DFT-r2SCAN gives Zr₅CuHg₄ (space group P4/n, no. 85) an atomic volume of 21.1 A^3/atom.

DFT-r2SCAN predicts that CaGe2O5 (space group Pbcn) has a net magnetic moment μ of 0.00 μB per atom.

DFT-HSE06 gives Rb4SeS5 (space group Pmc21) a computed smallest direct gap of 2.26 eV.

r2SCAN+U predicts that Ba₄Fe₃Cr(SO₄)₈ (space group P1, no. 1) (remark: the magnetic order is undecided) has a highest magnetic moment on any atom of 3.47 μB, a magnetisation μ0M of 0.14 T and a ferromagnetic stabilization energy relative to the lowest competing magnetic order of -1 meV per magnetic atom.

DFT-HSE06 predicts that ordered Mg₀.₇₅Zn₀.₂₅Te (space group I4̄2m, no. 121) has a computed smallest direct gap of 2.98 eV and a computed energy gap including spin-orbit interaction of 2.69 eV.

DFT-r2SCAN predicts that SiC (carborundum) (space group P6̄m2, no. 187) has an atomic volume of 10.5 A^3/atom. Experimentally, SiC (R3m) has a volume of 10.35 Å³/atom (diffraction).

DFT-PBEsol gives Rb₄Mo₁₄N₂₁ (space group P6̄, no. 174) a compression modulus of 151 GPa.

DFT-r2SCAN predicts that ScPd₇ (space group Fm3̄m, no. 225) has an atomic volume of 15.3 A^3/atom.